Computed values

monoclinic Ga2S3
functional: r2SCAN+rVV10
volume per atom: 21 Å³ per atom
lab value: volume 21.34 Å³/atom (294 K, diffraction)